Task: estimate the DFT-PBEsol result for ZnTe.
Answer: volume 27.9 Å3/atom
When it is measured, the volume is 28.22 Å³/atom (diffraction).

Task: estimate the SCAN result for YScN2 [P4/nmm].
Answer: hole effective mass (harmonic mean over directions) 0.371 m_e

Task: estimate the DFT-r2SCAN result for ordered Sn0.5Ge0.25Si0.25 [P-4m2] (+3% [001] uniaxial strain).
Answer: ΔE vs. the undeformed cell 5.667 meV atom⁻¹ and applied uniaxial stress (σ > 0 for tension) 2.294 GPa

Task: estimate the PET-OMAD-S (machine-learned potential) result for TaWMo2 [Fm-3m] (remark: without LO-TO splitting).
Answer: ω_max(Γ) 232 1/cm

Task: estimate the vdW-DF-C09 result for TiNbC2 [P4/nmm] (2 + 2 superlattice).
Answer: D(E) averaged from about 0.4 eV below to about 0.4 eV above EF 0.299 states/eV per atom

Q: What does DFT-PBEsol give for AlSb (0.5 GPa)?
A: The calculated band-gap energy is 1.12 eV.
Experimentally, AlSb (F-43m) at ambient pressure has a band gap of 1.65 eV (300 K).

Q: What does r2SCAN+D3(BJ) give for B2 CsBr (8 GPa)?
A: The hole effective mass (harmonic mean over directions) is 0.789 m_e.

Task: estimate the vdW-DF-cx result for A15 AuTa3 [Pm-3n].
Answer: calculated band-gap energy 0.00 eV
In experiments on it, the band gap is 0 eV (A15, a metal, no gap).

Task: estimate the PBE+SOC result for ordered In0.5Al0.5P [P3m1] (+1.6% biaxial strain parallel to (0001), zero out-of-plane strain).
Answer: calculated Eg (direct) 1.488 eV
Measurements on In0.5Al0.5P (zincblende random alloy, F-43m) find a smallest direct gap of 2.6 eV (film, low-temperature optical absorption).

Task: estimate the HSE06@PBE result for moissanite-6H (SiC) (+2.4% biaxial strain parallel to (11-20), zero out-of-plane strain).
Answer: calculated band-gap energy 2.77 eV
In the lab, unstrained SiC (6H, P63mc) shows a band gap of 2.9 eV.

Q: What does DFT-PBEsol give for Ge?
A: The bulk elastic modulus is 68 GPa.
When it is measured, the bulk modulus is 75 GPa (4-coordinated).

Q: What does DFT-PBE give for AlTi2N [P6_3/mmc] (15 GPa)?
A: The D(E) averaged from about 0.2 eV below to about 0.2 eV above EF is 0.438 states/eV per atom.

Q: What does DFT-r2SCAN give for MoTiN2 [P-6m2] (remark: without LO-TO splitting)?
A: The ω_max(Γ) is 597 1/cm.

Q: What does DFT-PBEsol give for wurtzite BeS [P6_3mc]?
A: The ρ_calc is 2.402 g/cm^3, the mean NN distance is 2.095 Å, the lattice constant a is 3.414 Å, the cell parameter along the c axis is 5.628 Å and the ⟨d⟩ from the S site to its 4 NNs is 2.097 Å.
As measured, BeS (ZnS type, F-43m) has a density of 2.36 g/cm³.

Q: What does PBE+D3 give for CdTe [Cmc2_1]?
A: The hole effective mass (harmonic mean over directions) is 0.190 m_e.
In experiments on CdTe (F-43m), the hole mass is 0.72 m_e.

Q: What does DFT-PBE give for Ti2CSn MAX phase [P6_3/mmc]?
A: The D(E) averaged from about 0.2 eV below to about 0.2 eV above EF is 0.453 states/eV per atom.

Q: What does SevenNet-0 (machine-learned potential) give for AlMoNbC [P-6m2]?
A: The frequency of the lowest Γ-point optical mode (negative values denote imaginary frequencies) is 48.39 1/cm.

Q: What does PBE0 give for c-BP?
A: The calculated Eg (direct) is 5.112 eV.
As measured, BP (F-43m) has a smallest direct gap of 4.25 eV (film, photo- and electroreflectance).

Task: estimate the DFT-PBEsol result for delafossite CuScO2 [R-3m] (+3% biaxial strain parallel to (10-10), zero out-of-plane strain).
Answer: calculated Eg (direct) 2.189 eV
When unstrained CuScO2 (3-layer polytype, R-3m) is measured, the optical gap is 3.88 eV (powder, UV-vis absorption spectra).

Task: estimate the DFT-r2SCAN result for AlIrTi2 [P4/mmm].
Answer: frequency of the lowest Γ-point optical mode (negative values denote imaginary frequencies) 122.0 1/cm

Q: What does GFN1-xTB (tight binding) give for SnGeSi4 [I-4m2] (+4.5% biaxial strain parallel to (001), zero out-of-plane strain)?
A: The ΔE vs. the undeformed cell is 44.00 meV atom⁻¹ and the mean biaxial stress (tension positive) is 5.685 GPa.

Q: What does PET-OMAD-S (machine-learned potential) give for CsCl-type RbI [Pm-3m]?
A: The isotropic Poisson ratio (VRH) is 0.270, the polycrystalline longitudinal sound velocity is 2.294 km s⁻¹, the transverse elastic wave velocity in the polycrystal is 1.288 km s⁻¹ and the elastic-constant Debye temperature TD is 123.5 K.
In experiments on RbI (Fm-3m), the Poisson's ratio is 0.303 (isotropic average of measured elastic constants) and the Debye temperature is 102 K (from elastic constants). In experiments on RbI (NaCl structure, Fm-3m), the longitudinal speed of sound is 2.231 km/s (polycrystal, derived from elastic constants and density, VRH average) and the transverse speed of sound is 1.179 km/s (polycrystal, derived from elastic constants and density, VRH average).

Task: estimate the PET-OMAD-S (machine-learned potential) result for In2NP [P3m1].
Answer: volume 20.2 Å3/atom

Task: estimate the PET-OMAD-S (machine-learned potential) result for cubic Li3Sb.
Answer: volume 17.0 Å3/atom
In experiments on it, the volume is 17.75 Å³/atom (diffraction).

Q: What does DFT-PBEsol give for fluorite-type SrCl2 [Fm-3m] (-3% uniaxial strain along [111])?
A: The volume is 27.2 Å3/atom.
Experiment gives unstrained SrCl2 (Fm-3m) a volume of 28.23 Å³/atom (diffraction).

Q: What does DFT-PBEsol give for VAs [P6_3/mmc]?
A: The elastic stiffness c13 is 152.4 GPa, the elastic stiffness c33 is 303.3 GPa, the elastic stiffness c44 is 194.8 GPa, the isotropic Poisson ratio (VRH) is 0.262, the polycrystalline longitudinal sound velocity is 6.255 km s⁻¹ and the transverse elastic wave velocity in the polycrystal is 3.554 km s⁻¹.

Q: What does DFT (LDA) give for AlInScN3 [P3m1] (+2% [0001] uniaxial strain)?
A: The volume is 10.6 Å3/atom.

Task: estimate the PBEsol on HSE06 bands + SOC result for rock-salt BaS [Fm-3m] ((110) in-plane biaxial strain of -2.4%).
Answer: spherically averaged electron mobility μn (300 K) 44.23 cm2/V·s, mean electron mobility in the plane of strain at room temperature 43.71 cm2/V·s and 300 K electron mobility, perpendicular to the plane of strain 45.27 cm2/V·s

Task: estimate the DFT-PBEsol result for rock-salt TiC [Fm-3m] ((001) in-plane biaxial strain of +1.2%).
Answer: ρ_calc 4.934 g/cm^3, mean NN distance 2.135 Å, shortest C–neighbor distance in the first coordination shell 2.135 Å, longest C bond length in the first coordination shell 2.172 Å and strain perpendicular to the (001) plane -0.531 %
In experiments on unstrained TiC (fcc, Fm-3m), the density is 4.94 g/cm³.

Task: estimate the DFT-PBE result for AuAgIn [F-43m].
Answer: formation energy per atom -0.02 eV/atom

Q: What does HSE06@PBE give for half-Heusler ZnLiAs ((001) in-plane biaxial strain of -2%)?
A: The calculated Eg (direct) is 1.647 eV.
As measured, unstrained ZnLiAs (F-43m) has a band gap of 1.51 eV.

Task: estimate the revPBE result for hcp Re [P63/mmc] (+2.4% biaxial strain in the (0001) plane) (remark: doubtful).
Answer: average vF 4.472 10⁵ m/s